BaTe4O9 (C2/c): calculated and measured properties

Volume
- calculated, DFT-PBE: 18.11 Å³/atom
- calculated, DFT-r2SCAN: 17.14 Å³/atom
- calculated, DFT (LDA): 15.76 Å³/atom
- calculated, r²SCAN+D4: 16.73 Å³/atom
- calculated, r²SCAN0: 16.88 Å³/atom
- calculated, r²SCAN+rVV10: 16.54 Å³/atom
- calculated, DFT-HSE06: 17.48 Å³/atom
- calculated, DFT-PBEsol: 16.7 Å³/atom
- calculated, revPBE+D3: 16.75 Å³/atom
- calculated, RPBE: 19.75 Å³/atom
- calculated, r²SCANh: 17.04 Å³/atom
- calculated, r²SCAN+D3: 16.67 Å³/atom
- calculated, PBE0: 17.44 Å³/atom
- calculated, HSE06+D3: 16.19 Å³/atom
- experiment: 16.88 Å³/atom (293 K, diffraction)